DFT results

TiCo5 (No. 8); PBEsol+DMFT; largest long-lived d-shell local moment in the paramagnetic state 0.499 μB; largest instantaneous d-shell moment m_inst 1.627 μB; quasiparticle mass enhancement factor m*/mb 1.755
PdAgO3 (No. 65), C at the O position (3-fold site), 1 of 18 replaced; HSE06; density of states within about 0.4 eV of the Fermi energy 0.212 states/eV per atom
α-copper(I) gallium oxide; LDA+SOC; calculated widest DOS gap near the Fermi level EF 0.995 eV; calculated highest occupied to lowest unoccupied eigenvalue gap 0.995 eV [expt.: band gap 2.55 eV (powder, optical absorption)]
NiCu2Al (100) surface (No. 139), film 7.0 angstroms in thickness; r2SCAN; surface formation energy 1.96 J/m2